Au6AsPS6 (space group R3, #146)
functional: PET-MAD-S 1.6 (machine-learned potential)
volume: 22.1 Å³ per atom

ordered W0.6Mo0.4Si2 (space group Fmmm, #69)
functional: DFT (PBEsol)
volume: 13.3 Å³ per atom

Al8P4Sb3As (space group R3m, #160)
functional: PET-MAD-S 1.6 (machine-learned potential)
volume: 24.0 Å³ per atom

Y2O2Se (space group I4/mmm, #139)
functional: DFT (PBE)
volume: 17.9 Å³ per atom

Ca2MgP2O8 (space group R-3m, #166)
functional: revTPSS
volume: 11.1 Å³ per atom

zinc-blende GaP
functional: PBEsol+D3
volume: 20.1 Å³ per atom
measured: volume = 20.24 Å³/atom (diffraction)

spinel SiGe2N4
functional: DFT (PBEsol)
volume: 9.4 Å³ per atom

TaCu (space group R-3m)
functional: ADP (force field)
remark: doubtful: it relaxed to a cell whose proportions differ from the given one's by over 8%
volume: 16.0 Å³ per atom

cubic BAs (space group F-43m, #216)
functional: DFT (r2SCAN)
volume: 13.7 Å³ per atom
measured: volume = 13.63 Å³/atom (diffraction)

α-AuTi3
functional: EAM (force field)
volume: 18.1 Å³ per atom
measured: volume = 17.83 Å³/atom (diffraction)

europium rhodium arsenide (EuRh2As2) (space group I4/mmm, #139)
functional: DFT (PBEsol)
volume: 17.9 Å³ per atom

HfO2 (space group P42/nmc)
functional: DFT (PBEsol)
volume: 10.9 Å³ per atom
measured: HfO2 (P21/c): volume = 11.53 Å³/atom (diffraction)

rutile VO2
functional: DFT (PBE)
volume: 9.9 Å³ per atom
measured: volume = 9.77 Å³/atom (diffraction)

hexagonal FeGe (space group P6/mmm)
functional: DFT (PBE)
volume: 14.4 Å³ per atom
measured: FeGe (P213): volume = 12.89 Å³/atom (diffraction)

AuAg2 intermetallic (space group P-3m1, #164)
functional: EAM (force field)
volume: 16.9 Å³ per atom

Hf3S4Se2 (space group Cm, #8)
functional: MACE-MPA-0+D3(BJ) (machine-learned potential)
volume: 22.3 Å³ per atom

praseodymium titanium oxide (PrTiO3) (space group R-3c, #167)
functional: DFT (PBE)
volume: 12.2 Å³ per atom

GeSiO4 (space group Pmn21)
functional: PET-OMat-S (machine-learned potential)
volume: 8.9 Å³ per atom

columbite TiO2
functional: Buckingham (force field)
volume: 10.0 Å³ per atom
measured: TiO2 (P42/mnm): volume = 10.40 Å³/atom (diffraction)

yttrium gold germanide (YAuGe) (space group P63mc, #186)
functional: PET-OMat-S (machine-learned potential)
volume: 21.2 Å³ per atom
measured: volume = 20.52 Å³/atom (diffraction)

aluminum nitride (AlN) (space group F-43m, #216)
functional: DFT (PBE)
volume: 10.7 Å³ per atom
measured: AlN (P63mc): volume = 10.43 Å³/atom (diffraction)

Rb2KAsF6 (space group Fm-3m, #225)
functional: PBEsol+D3(BJ)
volume: 17.8 Å³ per atom

indium gallium aluminum nitride (InGaAlN3) (space group Cm, #8)
functional: DFT (PBE)
volume: 12.7 Å³ per atom

SiGe4C7 (space group Cm, #8)
functional: DFT (PBEsol)
volume: 11.8 Å³ per atom